First-principles data

Task: estimate the SevenNet-l3i5 (machine-learned potential) result for HgSO4 (F-43m) (remark: without LO-TO splitting).
Answer: top zone-centre optical mode 1027 cm⁻¹

Task: estimate the MACE-MPA-0+D3(BJ) (machine-learned potential) result for GaYO3 (P3m1, #156) (remark: without LO-TO splitting).
Answer: top zone-centre optical mode 658 cm⁻¹

Q: What does PET-MAD-S 1.6 (machine-learned potential) give for ZnSiN2 (P3m1) (remark: without LO-TO splitting)?
A: The top zone-centre optical mode is 1020 cm⁻¹.

Task: estimate the PBE+D4 result for Al4Sb3Bi (P-4m2) (remark: without LO-TO splitting).
Answer: top zone-centre optical mode 335 cm⁻¹

Task: estimate the r2SCAN meta-GGA result for a 2D sheet of PtZrS2Se2 (both in-plane lattice constants changed by +0.75%) (remark: without LO-TO splitting).
Answer: top zone-centre optical mode 366 cm⁻¹

Q: What does GFN1-xTB (tight binding) give for Ag3NaCl4 (P-43m, #215) (remark: without LO-TO splitting)?
A: The top zone-centre optical mode is 227 cm⁻¹.

As measured, unstrained P (orthorhombic A17 black phosphorus, Cmce) has a highest zone-centre phonon of 467 cm⁻¹ (Raman).
Q: What does PBE+D3(BJ) give for P (Cmce, #64) (+0.8% (010) biaxial strain) (remark: without LO-TO splitting)?
A: The top zone-centre optical mode is 455 cm⁻¹.

Task: estimate the DFT (PBE) result for wurtzite CuH (remark: without LO-TO splitting).
Answer: top zone-centre optical mode 1133 cm⁻¹

Task: estimate the PET-OMat-S (machine-learned potential) result for PbZnTi4C2 (P-6m2, #187) (remark: without LO-TO splitting).
Answer: top zone-centre optical mode 621 cm⁻¹

Task: estimate the PET-OMat-S (machine-learned potential) result for Co3Cd2O5 (I-4m2, #119) (remark: without LO-TO splitting).
Answer: top zone-centre optical mode 497 cm⁻¹

Q: What does DFT (PBEsol) give for GeHf2N4 (P21/m, #11) (remark: without LO-TO splitting)?
A: The top zone-centre optical mode is 880 cm⁻¹.

Task: estimate the PET-OMAD-S (machine-learned potential) result for rocksalt LaAs (-0.5% [111] uniaxial strain) (remark: without LO-TO splitting).
Answer: top zone-centre optical mode 112 cm⁻¹

Q: What does DFT (PBEsol) give for YRh2Si2 (I4/mmm) (at 6 GPa) (remark: without LO-TO splitting)?
A: The top zone-centre optical mode is 495 cm⁻¹.

Task: estimate the r2SCAN meta-GGA result for LiGa3 (Pm-3m, #221) (-2.4% (111) biaxial strain) (remark: without LO-TO splitting).
Answer: top zone-centre optical mode 348 cm⁻¹

Task: estimate the EAM (force field) result for Zr2CoCu (Pm) (remark: doubtful: it relaxed to a cell whose proportions differ from the given one's by over 8%; without LO-TO splitting).
Answer: top zone-centre optical mode 268 cm⁻¹

Task: estimate the PET-OMAD-S (machine-learned potential) result for RuZr3Hf3N7 (I4mm, #107) (remark: without LO-TO splitting).
Answer: top zone-centre optical mode 743 cm⁻¹